We ran B1WC on gallium aluminum phosphide (GaAl₅P₆) (P4̄m2) and found that its calculated band gap E_g is 2.30 eV.

We ran DD-RSH-CAM on PS (C2/c) (P = 2 GPa) and found that its calculated band gap E_g is 2.95 eV.

We ran DFT-LDA on lanthanum titanium zinc germanide (LaTiZnGe₂) (I4̄m2) and found that its calculated band gap E_g is 0.00 eV.

When scandium titanium zinc carbide (Sc₂TiZnC) (P4/mmm) is calculated with HSE06 hybrid DFT, the calculated band gap E_g is 0.00 eV.

We ran HSEsol on intermetallic TiCuIn (P6₃/mmc) and found that its calculated band gap E_g is 0.00 eV.

When indium aluminum nitride (In₂AlN₃) (P3m1) (P = 15 GPa) is calculated with B1WC, the calculated band gap E_g is 1.65 eV.

As measured, ZrSe2 (1T, P-3m1) has a band gap of 1.1 eV. We ran HISS on ZrSe₂ (zirconium(IV) selenide) (Pbca) and found that its calculated band gap E_g is 1.70 eV.

We ran GGA-PBEsol on atokite (Pd₃Sn) (under biaxial strain of -0.75% in the (111) plane) and found that its calculated band gap E_g is 0.00 eV.

When cesium zinc bismuth bromide (CsZnBiBr₆) (P312) (using the CsCdBiBr₆ cell parameters) is calculated with HISS, the calculated band gap E_g is 4.46 eV.

When lead zinc sulfide (Pb₃Zn₂S₅) (R3m) is calculated with MS-PBEl, the calculated band gap E_g is 1.16 eV.

When BaC₂ (barium acetylide) (C2/c) is calculated with GW (G0W0@r2SCAN), the calculated band gap E_g is 3.96 eV.

We ran HSE06 hybrid DFT on Ru₂W₃CN₄ (P3m1) (using the Ti₂W₃CN₄ cell parameters) and found that its calculated band gap E_g is 0.00 eV.

When AgHg₂InSe₂S₂ (Fmm2) is calculated with M06, the calculated band gap E_g is 1.18 eV.

As measured, ZrO2 (phase not stated) has a band gap of 5.8 eV. We ran HSE06 hybrid DFT on anatase-type zirconium oxide and found that its calculated band gap E_g is 5.57 eV.

Experiment gives LaSeF (P4/nmm) a band gap of 2.2 eV. When PbFCl-type lanthanum fluoroselenide is calculated with LDA+SOC, the calculated band gap E_g is 0.96 eV.

When Ga2Se3 (phase not stated) is measured, the band gap is 1.9 eV. We ran r2SCAN meta-GGA on orthorhombic digallium triselenide (Imm2) and found that its calculated band gap E_g is 1.04 eV.

When Ti₂W₂Co₂CuPt (Fmmm) is calculated with rev-vdW-DF2, the calculated band gap E_g is 0.00 eV.

We ran HISS on Na₂Ga₂O₂SSe (Pm) (under biaxial strain of -2% in the (001) plane) and found that its calculated band gap E_g is 4.01 eV.

We ran HSE06 hybrid DFT on Ga₅P₂As₂Sb (R3m) (using the In₅P₂As₂Sb cell parameters) and found that its calculated band gap E_g is 0.00 eV.

When cubic perovskite strontium metasilicate (uniaxial strain ∥ [110]: -2.4%, transverse dimensions constant) is calculated with HSE06 hybrid DFT, the calculated band gap E_g is 4.97 eV.

When CdZn₃Se₃Te (P3m1) (ε_[112̄0] = +0.75%, uniaxial) is calculated with GGA-PBEsol, the calculated band gap E_g is 0.00 eV.

We ran HISS on CrCu₃TeSe₃ (R3m) and found that its calculated band gap E_g is 0.00 eV.

When intermetallic YTi₂Al₄ (I4/mmm) is calculated with HSE06 hybrid DFT, the calculated band gap E_g is 0.00 eV.

When PtB (platinum monoboride) (Cmcm) is calculated with TM, the calculated band gap E_g is 0.00 eV.

When Al6Ge5 (R-3c) is calculated with HSE06 hybrid DFT, the calculated band gap E_g is 0.85 eV.

Measurements on unstrained CaTiO3 (Pnma) find a band gap of 3.3 eV (powder, diffuse reflectance). When CaTiO₃ (calcium titanium oxide) (R3̄) (using the CaZrO₃ cell parameters) is calculated with GGA-PBEsol, the calculated band gap E_g is 3.45 eV.

When Ba2SrS3 (P-3m1) is calculated with DFT-LDA, the calculated band gap E_g is 2.06 eV.

We ran HSE06 hybrid DFT on barium copper silver oxide (Ba₂Cu₃AgO₄) (C2/m) (ε_[010] = -1%, uniaxial) and found that its calculated band gap E_g is 2.92 eV.

When stannite Cu₂CdSiTe₄ is calculated with sX-LDA, the calculated band gap E_g is 1.29 eV.

In experiments on Sr2GaNbO6 (I4/m), the band gap is 3.8 eV (powder, diffuse reflectance). When strontium gallium niobium oxide (Sr₂GaNbO₆) (Fm3̄m) is calculated with DD-r2SCANH+SOC, the calculated band gap E_g is 5.72 eV.

When magnesium platinum zinc silicide (Mg₃Pt₂ZnSi₂) (P3m1) is calculated with HSE06 hybrid DFT, the calculated band gap E_g is 0.00 eV.

We ran HSE06 hybrid DFT on tungsten selenide (WSe₄) (P4/mcc) and found that its calculated band gap E_g is 0.00 eV.